Simulation summary

Formula & Symmetry & System & Functional & Remark & Result & experiment \\
\hline
orthorhombic InNbO$_{4}$ & Cmcm & - & PBEsol & - & volume 15 Å³ per atom & InNbO4 (P2/c): volume 11.96 Å³/atom (diffraction) \\
MgZnO2 & R3m & at 5 GPa & PBEsol & - & calculated smallest direct gap 1.685 eV & MgZnO2 (alloy, P63mc): band gap 4.5 eV (film) \\
InBiSe & P21/m & - & v2-sregTM & - & calculated smallest direct gap 1.081 eV & - \\
KSe8 & I-4m2 & - & HSE06 & - & volume 37 Å³ per atom & - \\
HfZrGa & P63/mmc & - & BEEF-vdW & - & density of states within about 0.2 eV of the Fermi level 0.968 states/eV per atom & - \\
trigonal YZrPd$_{2}$Sb$_{2}$ & P-3m1 & - & HSE06 & - & density of states within about 0.2 eV of the Fermi level 0.366 states/eV per atom & - \\
Mg2SnZn2O5 & R3m & - & MACE-MPA-0 (machine-learned potential) & - & elastic constant C11 110.9 GPa; elastic constant C12 116.0 GPa; elastic constant C13 49.07 GPa; elastic constant C33 199.2 GPa; elastic constant C44 -67.04 GPa & - \\
WMoVCrC2 & P4mm & - & r2SCAN & - & formation energy -0.1 eV per atom & - \\
hexagonal TaNiSi & P-62m & - & mBEEF & - & density of states within about 0.2 eV of the Fermi level 0.653 states/eV per atom & - \\
tetragonal Co$_{3}$InAl$_{2}$ & P4/mmm & - & r2SCAN & without LO-TO splitting & highest zone-center phonon frequency 405 cm⁻¹ & - \\
Pt4Ni6LiAu & I4/mmm & - & PBEsol+SOC & - & density of states within about 0.4 eV of the Fermi level 1.367 states/eV per atom; largest spin moment on one atom 0.538 μB; largest orbital moment on one atom, in size 0.055 μB & - \\
BaPtSb2 & P2/m & - & PBEsol & - & resistivity at 300 K 37 μΩ cm & - \\
tetragonal IrPtCu$_{2}$ & P4mm & - & HSE06 & - & formation energy 0.0 eV per atom & - \\
Cd4Hg2S3TeSe2 & Cm & -1.2% biaxial strain in the (001) plane & SevenNet-0 (machine-learned potential) & - & lowest optical phonon at the zone centre (negative if imaginary) 23.30 cm⁻¹ & - \\
monoclinic Ba$_{2}$YTaO$_{6}$ & C2/m & - & SCAN & doubtful: it includes the strain energy of another functional's geometry & formation energy -3.5 eV per atom & - \\
rhombohedral Cd$_{5}$SeTe$_{4}$ & R3m & - & HSE06 & without LO-TO splitting & highest zone-center phonon frequency 183 cm⁻¹ & - \\
GaN & - & shear strain of +4.5% between the [0001] and [1-100] directions & PET-OMat-S (machine-learned potential) & - & energy relative to the unstrained cell 7.361 meV/atom; shear stress 4.330 GPa & - \\
K2NiF4-type Ca$_{2}$SiO$_{4}$ & - & - & MACE-MPA-0+D3(BJ) (machine-learned potential) & - & volume 11 Å³ per atom & Ca2SiO4 (P21/c): volume 14.02 Å³/atom (298 K, diffraction) \\
orthorhombic InGa$_{5}$P$_{6}$ & Pmm2 & - & B3PW91 & - & calculated band gap 2.6 eV & - \\
Heusler MnCo$_{2}$Sn & - & under uniaxial strain of +1.5% in the [110] direction & LDA & - & net magnetic moment 1.3 μB per atom & unstrained MnCo2Sn (Fm-3m): saturation moment per atom 1.27 μB (saturation magnetisation) \\
hexagonal RbIBr$_{2}$ & P6$_{3}$/mmc & - & SCAN & - & formation energy -1.2 eV per atom & - \\
tetragonal Ti$_{2}$NiPd & P4mm & - & EAM (force field) & doubtful: it relaxed to a cell whose proportions differ from the given one's by over 8% & lowest optical phonon at the zone centre (negative if imaginary) 145.3 cm⁻¹ & - \\
tetragonal MgZnPb$_{2}$As$_{4}$ & I-4 & - & r2SCAN & without LO-TO splitting & highest zone-center phonon frequency 302 cm⁻¹ & - \\
palmierite-type Ba$_{3}$P$_{2}$O$_{8}$ & - & shear strain of +4.5% between the [1-100] and [11-20] directions & HISS & - & calculated band gap 7.9 eV & - \\
monoclinic KNaLi$_{2}$Be$_{4}$SbP$_{3}$ & Cm & - & r2SCAN & - & formation energy -0.5 eV per atom & - \\
CaCo2SiSb & I4mm & - & MACE-MPA-0 (machine-learned potential) & - & volume 17 Å³ per atom & - \\
monoclinic NbNiPt & C2/c & - & r2SCAN & - & density of states within about 0.4 eV of the Fermi level 0.661 states/eV per atom; shear modulus (Hill average) 85.55 GPa; Young's modulus (Hill average) 229.1 GPa; highest zone-centre vibration of the computed cell 275.3 cm⁻¹; Poisson's ratio (Hill average) 0.339; longitudinal speed of sound in a polycrystal 5.136 km/s & - \\
2H-SnS$_{2}$ & - & +0.8% biaxial strain parallel to (10-10) & LDA & without LO-TO splitting & highest zone-center phonon frequency 337 cm⁻¹ & unstrained SnS2 (P-3m1): highest zone-centre phonon 339 cm⁻¹ (single crystal, room-temperature far-infrared reflectivity) \\
tetragonal Ni$_{5}$Au & P4/mmm & - & LDA & - & net magnetic moment 0.5 μB per atom & - \\
Sr2MnO2Cl2 & I4/mmm & +1.6% uniaxial strain along [001] & HSE06 & - & calculated band gap 1.3 eV & - \\
half-Heusler HfPtGe & F-43m & - & LDA & without LO-TO splitting & highest zone-center phonon frequency 187 cm⁻¹ & - \\
tetragonal Na$_{2}$BaSrBi$_{2}$ & P-4m2 & - & HISS & - & calculated smallest direct gap 1.607 eV; hole mass (harmonic mean over directions) 1.017 m_e; shear modulus (Hill average) 11.09 GPa; Young's modulus (Hill average) 28.60 GPa; elastic constant C11 37.62 GPa; elastic constant C12 17.17 GPa & - \\